DFT results

- Heusler Ru2AlTi: PET-MAD-S 1.6 (machine-learned potential) volume 13.9 Å^3/atom
- ruthenia (RuO2) (P42/mnm), at p = 3 GPa: DFT (PBEsol) volume 10.2 Å^3/atom [experimental value: RuO2 (P42/mnm) at ambient pressure: volume = 10.46 Å³/atom (diffraction)]
- Hg2Zn2SeTe3 (Pm), -1% biaxial strain in the (001) plane: PET-OMAD-S (machine-learned potential) volume 29.3 Å^3/atom
- Ga3AlAs2Bi2 (Cm): DFT (PBE) volume 28.3 Å^3/atom
- Sn2PbZn3P6 (P-4m2), -3.6% (100) biaxial strain: DFT (PBE) volume 22.6 Å^3/atom
- lanthanum(III) fluoride (LaF3) (P63/m): PET-OMat-S (machine-learned potential) volume 16.9 Å^3/atom [experimental value: LaF3 (P-3c1): volume = 13.74 Å³/atom (diffraction)]
- R-diniobium pentoxide (C2/m), +1% strain applied along the [100] axis: PET-OMat-S (machine-learned potential) volume 14.7 Å^3/atom [experimental value: unstrained Nb2O5 (C2/m): volume = 14.64 Å³/atom (diffraction)]
- Sr2YSbO6 (Fm-3m): PET-OMAD-S (machine-learned potential) volume 14.2 Å^3/atom
- Zr3HfC3N (R3m), +1.6% (0001) biaxial strain: r2SCAN meta-GGA volume 13.0 Å^3/atom
- ZrHfSr2O6 (I4/m), -0.5% (001) biaxial strain: DFT (PBE) volume 14.0 Å^3/atom
- TiZrHfN3 (Imm2), +1.6% strain applied along the [100] axis: PET-OMAD-S (machine-learned potential) volume 11.0 Å^3/atom
- RuLa2LiO6 (P21/c), +1.5% strain applied along the [010] axis: DFT (PBE) (remark: not the ground state) volume 12.7 Å^3/atom [experimental value: unstrained RuLa2LiO6 (P21/c): volume = 12.20 Å³/atom (diffraction)]
- Sn5Ge5Si6 (Cm), +1.5% biaxial strain in the (001) plane: DFT (PBEsol) volume 25.5 Å^3/atom
- L12 Au3Pt: PET-OMAD-S (machine-learned potential) volume 16.4 Å^3/atom
- InGaTe3 (R32): MACE-MPA-0 (machine-learned potential) volume 30.6 Å^3/atom
- rock-salt yttrium monoselenide: DFT-LDA volume 22.5 Å^3/atom [experimental value: volume = 23.19 Å³/atom (diffraction)]
- Zn3MgO4 (P3m1), +1.6% (0001) biaxial strain: PET-OMat-S (machine-learned potential) volume 12.6 Å^3/atom
- CrAg3Y2F12 (P3): PBE+U volume 13.0 Å^3/atom
- BiYNa (I4/mmm), -3% (001) biaxial strain: revPBE volume 29.1 Å^3/atom
- metallic silver (Ag) (R-3m), at p = 2 GPa: r2SCAN meta-GGA volume 17.0 Å^3/atom [experimental value: Ag (Fm-3m) at ambient pressure: volume = 17.06 Å³/atom (diffraction)]
- CaF2-type Ga2Pt: WC volume 17.3 Å^3/atom [experimental value: volume = 17.21 Å³/atom (diffraction)]
- HfMoN2 (P-6m2): PET-MAD-S 1.6 (machine-learned potential) volume 10.6 Å^3/atom
- D022 titanium trialuminide: DFT (PBE) volume 15.9 Å^3/atom
- CrPdBa3O6 (C2/c): PBE+U volume 16.1 Å^3/atom
- HfC (P63mc): DFT (PBEsol) volume 15.5 Å^3/atom
- AlInCu2O4 (P-31m): SevenNet-l3i5 (machine-learned potential) volume 12.1 Å^3/atom
- YNbO4 (Cmmm), at 7.5 GPa: DFT (PBE) volume 12.8 Å^3/atom [experimental value: YNbO4 (C2/c) at ambient pressure: volume = 12.36 Å³/atom (diffraction)]
- Al2InAs3 (P3m1): DFT (PBE) volume 25.6 Å^3/atom
- Ga3NO3 (R-3m): DFT (PBE) volume 10.7 Å^3/atom
- Ti2Pt3Se10 (P-3m1): PBE+D3(BJ) volume 20.6 Å^3/atom
- tetragonal lead(II) titanate: r2SCAN+rVV10 volume 12.5 Å^3/atom [experimental value: volume = 12.63 Å³/atom (diffraction)]
- PtNi3Ge4 (P4/mmm): DFT (PBEsol) volume 13.3 Å^3/atom